orthorhombic Ba₄SbCl₅ in Immm; r2SCAN meta-GGA; directionally averaged hole effective mass (harmonic mean): 0.708 m_e
cubic lithium potassium sulphate in F4̄3m; DFT-LDA; theoretical minimum direct band gap: 4.623 eV
tetragonal WCuAl in P4/nmm; AM05; D(E) averaged from about 0.4 eV below to about 0.4 eV above EF: 0.417 states/eV per atom
Zn4STe3 in Cm; r2SCAN+SOC; effective mass of electrons: 0.15 m_e
NbRhPb in F-43m; DFT (PBEsol); C44: 54.61 GPa; Poisson's ratio νH in the Hill approximation: 0.345; polycrystalline longitudinal sound velocity: 4.586 km s⁻¹; aggregate shear-wave velocity VS: 2.230 km s⁻¹; elastic-constant Debye temperature TD: 275.2 K
orthorhombic CsCa₂TaO₅ in Immm, on the lattice of RbCa2TaO5; DFT (PBEsol) (remark: without LO-TO splitting); highest Γ-point phonon frequency: 726 cm^-1
rhombohedral BiAlSe₃ in R3m; PET-OMAD-S+D3(BJ) (machine-learned potential) (remark: without LO-TO splitting); highest Γ-point phonon frequency: 327 cm^-1
tetragonal Hf₂Sn in I4/mmm; r2SCAN meta-GGA; formation enthalpy: -0.33 eV atom⁻¹
tetragonal Sr₂Ca₂Bi₂S in I4/mmm, -4.5% uniaxial strain along [001]; PET-MAD-S 1.6 (machine-learned potential) (remark: without LO-TO splitting); highest Γ-point phonon frequency: 369 cm^-1
orthorhombic silver chromium dioxide in Cmcm; HSE06 hybrid DFT; cell volume per atom: 12.0 Å^3/atom; vs measured: AgCrO2 (R-3m): volume 11.90 Å³/atom (diffraction)
rhombohedral BaPtZnIn in R3m, +1.5% uniaxial strain along [0001]; HSE06 hybrid DFT; theoretical band gap Eg: 0.00 eV
tetragonal TaCo₂Al in P4/mmm; r2SCAN meta-GGA; formation enthalpy: -0.31 eV atom⁻¹